Simulation summary

At the GGA-PBE level, Mg3Sn2SiN6 (space group P31m) shows a ρ_calc of 4.447 g/cm³, a mean nearest-neighbor separation of 1.918 angstrom, a unit-cell parameter a of 5.777 angstrom, a length of lattice vector c of 5.457 angstrom, an avg. distance from Sn to its 4 NNs of 2.146 angstrom and an avg. distance from Si to its 4 NNs of 1.801 angstrom.

According to GGA-PBE, the (11-20) ZnPtAs2 surface (space group R3m) (4.0 Å slab) has a calculated Eg^dir of 0.701 eV.

At the r²SCAN level, the (10-10) KMgSb surface (space group P6_3mc) (4.2 Å slab) shows a calculated band-gap energy of 1.23 eV.

According to MS2, the (11-20) surface of SiSn (space group P63mc) (8.5 Å film, hydrogen-capped) (remark: doubtful: it includes the strain energy of another functional's geometry) has a γ (relative to bulk and molecular H2) of 0.208 J/m².

According to GGA-PBE, Ti substituting for Sc in RbCdScN2 (space group P-4m2) (16.7% Ti) has a length of lattice vector c of 6.770 angstrom, a mean distance between the dopant and its 4 nearest neighbours of 2.020 angstrom and a relative change in volume per atom of 1.486 %.

According to PET-OMAD-S (machine-learned potential), In3Al2GaP3As3 (space group Cm) has a softest optical mode frequency at q = 0 (negative if unstable) of 53.24 cm-1.

According to GGA-PBEsol, Ba2LaRuO6 (space group R-3) has a calculated largest energy gap near the Fermi level of 1.619 eV and a calculated HOMO-LUMO gap of 0.153 eV.

At the GGA-PBEsol level, a neutral N-on-Ga antisite defect in ordered In0.25Ga0.25Al0.5N (space group Cm) (32-atom host supercell, chemical potentials taken from the elemental phases) shows a defect formation energy of 6.39 eV.

At the PBE+D3(BJ) level, a nanosheet of GaS (space group P6_3mc) (2-layer slab) shows an ionization energy of 5.98 eV. In experiments on GaS (P63/mmc), the ionisation energy is 6.5 eV (ultraviolet photoemission in ultrahigh vacuum).

At the DFT-LDA level, the (001) surface of KFeSe2 (space group C2/c) (5.2 Å film) (remark: not the ground state) shows a magnetic moment per atom of 0.70 μB per atom.

According to MEAM (force field), the (10-10) surface of PtCu5 (space group P-3m1) (9.0 Å film) has a surface formation energy of 1.40 J/m².

At the GGA-PBEsol level, the (11-20) NiFe surface (space group P-6m2) (4.9 Å slab) shows a magnetic moment per atom of 1.77 μB per atom.